{"formula": "HfRuGe", "sg": "Pnma, orthorhombic", "case": "(100) in-plane biaxial strain of -0.5%", "xc": "HSE06", "calculated energy band gap [eV]": 0.00}
{"formula": "Y2CuAgSe4", "sg": "C2/m, monoclinic", "case": "C2/m configuration, 100% heteroatomic pairs", "xc": "PBEsol", "CBM effective mass [mₑ]": 0.39}
{"formula": "Zr3S2Te2Se2", "sg": "P1, triclinic", "case": "P1 configuration, 60% heteroatomic pairs", "xc": "HSE06+D3(BJ)", "remark": "doubtful: it includes the strain energy of another functional's geometry", "energy difference ΔE with respect to the P1 arrangement having 67% dissimilar-atom pairs [meV/atom]": 0.872}
{"formula": "MgCdSe2", "sg": "P-4m2", "xc": "MACE-MPA-0 (machine-learned potential)", "Voigt–Reuss–Hill shear modulus [GPa]": 15.30, "polycrystalline Young's modulus (Hill) [GPa]": 40.99, "second-order elastic constant C11 [GPa]": 68.10, "second-order elastic constant C12 [GPa]": 23.27, "second-order elastic constant C13 [GPa]": 36.79, "second-order elastic constant C33 [GPa]": 52.78}
{"formula": "TaCo6Ti5", "sg": "Cmmm, orthorhombic", "case": "under an applied pressure of 5 GPa", "xc": "r2SCAN", "calculated energy band gap [eV]": 0.00}
{"formula": "V7Cr", "sg": "I4/mmm", "xc": "HSE12s", "volume per atom [A^3/atom]": 12.7}
{"formula": "TaTiPt2", "sg": "P4/mmm, tetragonal", "xc": "PET-OMat-S (machine-learned potential)", "remark": "without LO-TO splitting", "highest-frequency Γ mode without LO–TO splitting [cm⁻¹]": 181}
{"formula": "Ba2VInAl2S8", "sg": "P-42m", "case": "on the lattice of Sr2VInAl2S8", "xc": "PBEsol", "bulk modulus [GPa]": 49}
{"formula": "HfZr2Pt4Ge4", "sg": "Immm", "xc": "rev-vdW-DF2", "remark": "doubtful: the average over energy may be far from the value at the Fermi level itself, and can even change the other way", "density of electronic states g(E) within roughly 0.4 eV on either side of the Fermi level [states/eV per atom]": 0.365}
{"formula": "V3FeCP2", "sg": "P-62m, hexagonal", "xc": "PBE", "largest single-site spin moment (m_max) [μ_B]": 0.000}
{"formula": "ordered AuInS1.5Te0.5", "sg": "C2, monoclinic", "xc": "SG4", "formation energy [eV/atom]": -0.22}
{"formula": "FrCu3S2", "sg": "P-3m1, trigonal", "xc": "vdW-DF2", "remark": "doubtful: it relaxed to a cell whose proportions differ from the given one's by over 8%", "CBM effective mass [mₑ]": 0.60}
{"formula": "Ba2SrTi3O9", "sg": "Amm2, orthorhombic", "xc": "r2SCAN", "remark": "doubtful", "harmonic mean of the directional hole effective masses [mₑ]": 1.216}
{"formula": "AuGaTe2", "sg": "I-42d, tetragonal", "xc": "LDA", "formation energy [eV/atom]": -0.04}
{"formula": "TaCoNi2Al4", "sg": "P4/mmm, tetragonal", "xc": "MACE-MPA-0 (machine-learned potential)", "formation energy [eV/atom]": -0.41}
{"formula": "RuPd3Ir2Si3", "sg": "Imm2, orthorhombic", "xc": "HSE06", "density of electronic states g(E) within roughly 0.4 eV on either side of the Fermi level [states/eV per atom]": 0.441}
{"formula": "BaLaFeSbO6", "sg": "Cm, monoclinic", "xc": "HSE06", "net spin moment [Bohr magnetons per atom]": 0.40}
{"formula": "Ca3SiO", "sg": "Imma, orthorhombic", "xc": "r2SCAN", "volume per atom [A^3/atom]": 20.9, "measured": "Ca3SiO (Pnma): volume 20.98 Å³/atom (diffraction)"}
{"formula": "Zn2GaAl", "sg": "C2/m", "xc": "PBEsol", "volume per atom [A^3/atom]": 15.4}
{"formula": "Y2Ga2Ti2N", "sg": "I4/mmm, tetragonal", "xc": "PBEsol", "volume per atom [A^3/atom]": 21.3}
{"formula": "Cd2HgSe3", "sg": "P3m1, trigonal", "case": "in the Cd2HgS3 lattice", "xc": "Stillinger-Weber (force field)", "Voigt–Reuss–Hill shear modulus [GPa]": 28.86, "polycrystalline Young's modulus (Hill) [GPa]": 76.38, "second-order elastic constant C11 [GPa]": 113.6, "second-order elastic constant C12 [GPa]": 52.52, "second-order elastic constant C13 [GPa]": 49.67, "second-order elastic constant C33 [GPa]": 116.9}
{"formula": "wolframite-type NiMoO4", "sg": "P2/c", "case": "spins up-up-down", "xc": "r2SCAN", "largest single-site spin moment (m_max) [μ_B]": 1.573, "total energy relative to the ferromagnetically initialised calculation [meV per Ni atom]": -17.71, "measured": "NiMoO4 (C2/m): ordered moment 1.62 μB (for Ni, 1.5 K, neutron powder diffraction)"}
{"formula": "Ca2AsI", "sg": "P3m1, trigonal", "xc": "SCAN", "calculated direct band gap [eV]": 2.513}
{"formula": "SiSe3", "sg": "P21/m, monoclinic", "xc": "HSE06", "remark": "doubtful: it includes the strain energy of another functional's geometry", "formation energy [eV/atom]": -0.13}